According to r²SCAN, the (010) surface of marcasite-type RuSb2 in Pnnm (13.3 Å film) (remark: doubtful: it includes the strain energy of another functional's geometry) has an E<sub>surf</sub> of 1.20 J/m².
At the LDA level, a (100)-oriented ordered Sn<sub>0.25</sub>Ge<sub>0.75</sub> surface in Pmn2<sub>1</sub> (d<sub>slab</sub> = 8.4 Å, hydrogen termination) shows a calculated minimum vertical band gap of 1.098 eV.
According to PBE, a (110)-oriented MgIn surface in P4/mmm (18.3 Å slab) (remark: doubtful: it includes the strain energy of another functional's geometry) has an E<sub>surf</sub> of 0.53 J/m².
According to PBEsol, a (010)-oriented Si<sub>2</sub>As<sub>2</sub>O surface in Cmc2<sub>1</sub> (6.3 Å slab) has a calculated band gap of 1.03 eV.
According to LDA, a (001)-oriented CoRu surface in Cmcm (11.7 Å slab) has a DOS near E<sub>F</sub> (about ±0.2 eV) of 1.528 states/eV per atom, a spin polarization P close to the Fermi level of -3.20 % and a highest spin magnetic moment among all atomic sites of 1.069 Bohr magnetons.
At the PBEsol level, the (10-10) surface of Zr3CN2 in P-3m1 (5.6 Å film) shows a work function φ of 3.56 eV.
According to WC, CsZrBr<sub>3</sub> in P6<sub>3</sub>/mmc (remark: doubtful: it includes the strain energy of another functional's geometry) has a formation energy of -1.68 eV/atom.
At the PBE+U level, a (0001)-oriented ilmenite-type zinc metatitanate surface (4.6 Å slab) shows a VBM depth below vacuum of 5.69 eV.
At the PBEsol level, the (100) surface of Zn5S2Se2Te in Imm2 (6.0 Å film) shows a VBM depth below vacuum of 5.18 eV.
At the LDA level, the (11-20) surface of CuPt-ordered Ga2AsSb in R3m (8.5 Å film) shows a VBM depth below vacuum of 4.86 eV.
At the rVV10 level, hexagonal graphite (carbon) (at a (0001) biaxial strain of +3%) shows a unit cell dimension a of 2.544 Å and a c of 6.743 Å. Experimentally, unstrained C (hexagonal graphite, P63/mmc) has a = 2.464, c = 6.711 Å (neutron diffraction).
At the PBE+D3(BJ) level, ordered In<sub>0.75</sub>Ga<sub>0.25</sub>Se in Pm shows a unit cell dimension a of 6.870 Å, a cell parameter along the b axis of 3.960 Å, a c of 8.517 Å and a β angle of the conventional unit cell of 105.8 degrees.
At the WC level, PdNi3 in Pmmm shows a calculated band gap of 0.00 eV.
At the PET-MAD-S 1.6 (machine-learned potential) level, a (100)-oriented Nb<sub>2</sub>WMo<sub>2</sub> surface in C2/m (6.5 Å slab) shows an E<sub>surf</sub> of 2.77 J/m².
At the PBE level, a (100)-oriented IrNiGe<sub>2</sub> surface in Pmn2<sub>1</sub> (7.3 Å slab) shows a work function φ of 4.65 eV.
At the HSE06@PBE level, Sr3Al3Si2TaO14 in P321 shows a calculated largest E<sub>g</sub> near the Fermi energy of 6.672 eV and a calculated HOMO-LUMO energy gap ΔE<sub>HL</sub> of 6.672 eV.
At the PBEsol level, Pb3S2Se in P-3m1 shows a unit cell dimension a of 4.218 Å and a c of 20.68 Å.
At the MACE-MPA-0 (machine-learned potential) level, PtPd2Ni3Si3 in Amm2 shows an arithmetic mean of the Voigt and Reuss shear moduli of 60.76 GPa and a polycrystalline Young's modulus (Hill) of 164.0 GPa.
At the rVV10 level, Zn5S4Se in R3m (remark: doubtful: it includes the strain energy of another functional's geometry) shows a formation energy of -0.86 eV/atom.
At the PET-OMat-S (machine-learned potential) level, ordered BiTa<sub>1.5</sub>Nb<sub>0.5</sub>Ge<sub>2</sub>Sb in I4mm shows an aggregate shear-wave velocity V<sub>S</sub> of 2.526 km/s and a θ<sub>D</sub>^el of 307.3 K.
At the HSE06@PBE level, a (100)-oriented In<sub>2</sub>AlN<sub>3</sub> surface in Cmc2<sub>1</sub> (10.3 Å slab) shows a calculated minimum vertical band gap of 1.789 eV.
At the r²SCAN level, a neutral V<sub>Ge</sub> center (14-fold site) in TiNbGe<sub>4</sub> in F222 (calculated in a cell of 36 atoms) shows a DOS near E<sub>F</sub> (about ±0.4 eV) of 0.344 states/eV per atom.
According to PBE, CdMg2O3 in Cm has an average nearest-neighbor distance around Mg (CN = 4) of 2.010 Å.
According to PBE, a (110)-oriented ordered W<sub>0.5</sub>Mo<sub>0.5</sub>Si<sub>2</sub> surface in P4/mmm (4.5 Å slab) has a work function φ of 4.43 eV.
According to PBEsol, a neutral V<sub>Ir</sub> center in TiIrSi<sub>2</sub> in Pmc2<sub>1</sub> (calculated in a cell of 32 atoms) has a DOS near E<sub>F</sub> (about ±0.4 eV) of 0.560 states/eV per atom.
At the revTPSS level, ordered Hf<sub>0.25</sub>Zr<sub>0.75</sub> in P6<sub>3</sub>/mmc shows a DOS near E<sub>F</sub> (about ±0.4 eV) of 0.997 states/eV per atom.
At the rVV10 level, an ultrathin sheet of tin(II) oxide in Pmn2<sub>1</sub> (1 monolayer) shows a calculated band gap of 2.52 eV. As measured, SnO (P4/nmm) has an optical gap of 4.2 eV (nanostructure, 1 layer, electron energy-loss onset).
At the SevenNet-l3i5 (machine-learned potential) level, a neutral O<sub>i</sub> center in zirconium in Fm-3m (27-atom supercell, referenced to the pure elements) shows an E<sub>f</sub> of -3.22 eV.
According to PBE, the (100) surface of PdPt in P4/nmm (4.1 Å film) has a DOS near E<sub>F</sub> (about ±0.2 eV) of 2.462 states/eV per atom.
According to PBE+D3(BJ), a sheet of In3Ga3S2Se4 in Cm (1 layer) (remark: doubtful) has a VBM depth below vacuum of 5.92 eV.
According to r²SCAN, a (110)-oriented chalcopyrite zinc germanium diarsenide surface (10.2 Å slab) has a VBM depth below vacuum of 5.20 eV.
According to PBEsol, the (100) surface of TiMoGe2Si2 in C2 (6.3 Å film) has a DOS near E<sub>F</sub> (about ±0.2 eV) of 0.671 states/eV per atom.